At the hybrid DFT (HSE06) level, InTlTeO6 [P321] shows a theoretical least direct gap of 2.03 eV and a theoretical band gap with spin-orbit coupling of 2.03 eV.
According to DFT (r2SCAN), BeZnGa4SnGeP8 [P-42m] has a theoretical least direct gap of 1.11 eV.
At the hybrid DFT (HSE06) level, Bi2GeO5 [Cmc21] shows a theoretical least direct gap of 3.86 eV and a theoretical band gap with spin-orbit coupling of 3.48 eV. As measured, Bi2GeO5 (orthorhombic, Cmc21) has an optical gap of 3.35 eV (powder, nanostructure, from absorption edge near 370 nm, nanosheet microflowers, UV-vis diffuse reflectance).
At the r²SCAN+U level, Na2FeAlO4 [P41] shows a theoretical least direct gap of 3.78 eV.
At the DFT (r2SCAN) level, alpha-Si3N4 [P31c] shows a theoretical least direct gap of 5.40 eV. Measurements on it find an optical gap of 5.6 eV (powder, diffuse reflectance edge).
At the DFT (r2SCAN) level, Hf2ScBiO8 [P2] shows a theoretical least direct gap of 2.37 eV.
According to hybrid DFT (HSE06), 4H-ZnS [P63mc] has a theoretical least direct gap of 3.41 eV. In the lab, it shows a band gap of 3.85 eV (4H).
At the hybrid DFT (HSE06) level, InZnMgBiO6 [R3] shows a theoretical least direct gap of 2.32 eV and a theoretical band gap with spin-orbit coupling of 2.19 eV.